{"formula": "SrAu4Bi4", "sg": "I4/m", "xc": "PET-OMat-S (machine-learned potential)", "lowest zone-centre optic mode frequency (negative when imaginary) [cm⁻¹]": 27.37}
{"formula": "Cd5PbS5Te", "sg": "P3m1", "xc": "GGA-PBEsol", "remark": "doubtful: the gap is so narrow that the bands may be crossed or inverted", "calculated bandgap energy [eV]": 0.09}
{"formula": "IrCu", "sg": "Pm-3m", "xc": "HSE", "DOS within ~0.2 eV of E_F [states/eV per atom]": 0.428, "spin polarisation in the vicinity of the Fermi level [%]": -29.75, "shear modulus (VRH average) [GPa]": 77.82, "Young's modulus (Voigt–Reuss–Hill average) [GPa]": 211.2, "C11 [GPa]": 267.1, "C12 [GPa]": 234.7}
{"formula": "Cs2AgAuTe2", "sg": "P-6m2", "xc": "r²SCAN", "formation energy from the elements [eV per atom]": -0.79}
{"formula": "C8H12S4", "sg": "P-1", "case": "1 GPa", "xc": "HSE06+D3", "calculated bandgap energy [eV]": 2.63}
{"formula": "KLiTlAs", "sg": "R3m", "xc": "HSE", "V/N [Å³/atom]": 28.7}
{"formula": "BaSrLaFeO6", "sg": "F-43m", "xc": "LDA", "remark": "not the ground state; doubtful: it includes the strain energy of another functional's geometry", "formation energy from the elements [eV per atom]": -2.73}
{"formula": "CaMg2NiSe4", "sg": "Fmmm", "xc": "GGA-PBEsol", "remark": "doubtful: it relaxed to a cell whose proportions differ from the given one's by over 8%", "net magnetic moment μ [μB/atom]": 0.00}
{"formula": "In3As2Sb", "sg": "Immm", "xc": "HSE", "V/N [Å³/atom]": 24.6}
{"formula": "AlGa3N2As2", "sg": "R3m", "xc": "GGA-PBEsol", "V/N [Å³/atom]": 16.6}
{"formula": "Nb2Mo5", "sg": "C2/m", "case": "+1.5% biaxial strain in the (001) plane", "xc": "r²SCAN", "DOS within ~0.2 eV of E_F [states/eV per atom]": 0.499, "E(ε) − E(0) [meV/atom]": 9.895, "direction-averaged in-plane stress σ_ip (positive for tension) [GPa]": 6.384}
{"formula": "BaAl2O4 (barium aluminate)", "sg": "P6322", "case": "biaxial ε_∥ = +2.4%, (0001) plane", "xc": "mBJ", "remark": "doubtful", "orientationally averaged effective hole mass (harmonic average) [mₑ]": 3.175}
{"formula": "CH3N3O2Se", "sg": "P-1", "case": "biaxial ε_∥ = +1.6%, (010) plane", "xc": "HSE06+D3", "V/N [Å³/atom]": 12.3}
{"formula": "Sr3HfMn2O9", "sg": "P-3m1", "xc": "TASK", "orientationally averaged effective hole mass (harmonic average) [mₑ]": 1.315, "max. atomic spin moment m_s [μ_B]": 2.981}
{"formula": "Ru2CuAl4", "sg": "R-3m", "xc": "r²SCAN", "crystallographic density D_x [g/cm^3]": 6.245, "average nearest-neighbor distance [Å]": 2.488, "lattice constant a [Å]": 4.232, "lattice constant c [Å]": 19.22, "mean Ru-site bond distance (CN = 11) [Å]": 2.635}
{"formula": "chalcopyrite cadmium tin phosphide", "sg": "I-42d", "measured": "band gap = 1.17 eV", "xc": "HSE", "calculated minimum direct band gap [eV]": 1.209, "orientationally averaged effective hole mass (harmonic average) [mₑ]": 0.188}
{"formula": "PbH3Br", "sg": "Cmc21", "xc": "r2SCAN+D3(BJ)", "V/N [Å³/atom]": 19.3}
{"formula": "CaIn", "sg": "Pm-3m", "case": "at the lattice parameters of CaLi", "xc": "rSCAN", "DOS within ~0.2 eV of E_F [states/eV per atom]": 0.500, "average v_F [10⁵ m/s]": 9.470}
{"formula": "Ru6Al2GaB6", "sg": "C2/m", "xc": "GGA-PBEsol", "formation energy from the elements [eV per atom]": -0.33}
{"formula": "PbHg2SnS4", "sg": "Pmmm", "xc": "GGA-PBEsol", "V/N [Å³/atom]": 22.3}
{"formula": "KIrSe2", "sg": "R-3m", "xc": "HSE", "C33 [GPa]": 72.45, "C44 [GPa]": 28.50, "Hill-averaged Poisson ratio": 0.262, "polycrystalline longitudinal sound velocity [km s⁻¹]": 3.969, "polycrystalline shear wave velocity [km s⁻¹]": 2.255, "Debye characteristic temperature from elastic data [K]": 262.9}
{"formula": "Y3ZrO", "sg": "Pm-3m", "xc": "AM05", "V/N [Å³/atom]": 21.8}
{"formula": "Ti2Co4AgIr", "sg": "P4/mmm", "xc": "MACE-MPA-0 (machine-learned potential)", "C44 [GPa]": 131.7, "Hill-averaged Poisson ratio": 0.305, "polycrystalline longitudinal sound velocity [km s⁻¹]": 5.696, "polycrystalline shear wave velocity [km s⁻¹]": 3.018, "Debye characteristic temperature from elastic data [K]": 428.0}
{"formula": "TiNi5", "sg": "Cmmm", "xc": "MN15-L", "calculated bandgap energy [eV]": 0.00}
{"formula": "CaPb4Se5", "sg": "I4/m", "xc": "PET-OMat-S (machine-learned potential)", "bulk modulus B [GPa]": 46}
{"formula": "La6UO12", "sg": "R-3", "case": "biaxial ε_∥ = +1.5%, (0001) plane", "xc": "LDA+SOC", "E(ε) − E(0) [meV/atom]": 5.770, "direction-averaged in-plane stress σ_ip (positive for tension) [GPa]": 3.771}
{"formula": "ScInAl2N4", "sg": "Cmmm", "case": "6 GPa", "xc": "r²SCAN", "V/N [Å³/atom]": 10.1}
{"formula": "RuNiPtTi", "sg": "F-43m", "xc": "r²SCAN", "DOS within ~0.2 eV of E_F [states/eV per atom]": 0.975, "average v_F [10⁵ m/s]": 2.295, "spin polarisation in the vicinity of the Fermi level [%]": -43.31, "max. atomic spin moment m_s [μ_B]": 1.265}
{"formula": "AlBiO3", "sg": "C2/m", "xc": "AM05", "V/N [Å³/atom]": 12.2}
{"formula": "ScGeBiTe4", "case": "isolated sheet, biaxial in-plane strain ε = +0.75%", "xc": "LDA", "calculated minimum direct band gap [eV]": 0.881}
{"formula": "Ba2MnNiAs2N", "sg": "P1", "case": "up-up-down magnetic order", "xc": "GGA-PBEsol", "DOS within ~0.4 eV of E_F [states/eV per atom]": 0.516, "spin polarisation in the vicinity of the Fermi level [%]": 3.02, "max. atomic spin moment m_s [μ_B]": 1.189, "energy relative to the ferromagnetically initialized state [meV per Mn atom]": 26.02}
{"formula": "Na2CdGeS4", "sg": "Pmn21", "xc": "GGA-PBEsol", "remark": "doubtful", "extinction coefficient κ (λ = 589 nm)": 0.041}